Calculations on ordered Cd0.6Zn0.4Te [Cm] with DFT-HSE06 yield a volume of 32.7 Å3/atom. Calculations on the Co-Ni-Al compound Co4NiAl5 [P4/mmm] with DFT-PBEsol yield a volume of 11.4 Å3/atom. Calculations on ZrSnGe2Si4O16 [Cm] with MACE-MPA-0 (machine-learned potential) yield a volume of 9.6 Å3/atom. Calculations on the Ir-Co-Ni compound Ir12CoNi2 [I4/m] with DFT-PBEsol yield a volume of 13.4 Å3/atom. With DFT-PBEsol, we obtain for the Ti-Mn-Pt compound TiMn2Pt3 [Cmmm] (remark: not the ground state) a volume of 14.3 Å3/atom. With rev-vdW-DF2, we obtain for In2Al2Ga2Te5Se [Cm] a volume of 31.7 Å3/atom. Calculations on BaIn2O4 (barium indium oxide) [P2_1/m] with DFT-PBEsol yield a volume of 15.6 Å3/atom. As measured, BaIn2O4 (P21/c) has a volume of 14.68 Å³/atom (diffraction). Calculations on the Sr-Zn-In-Ga compound SrZn2InGa [I4mm] with DFT-PBEsol yield a volume of 21.5 Å3/atom.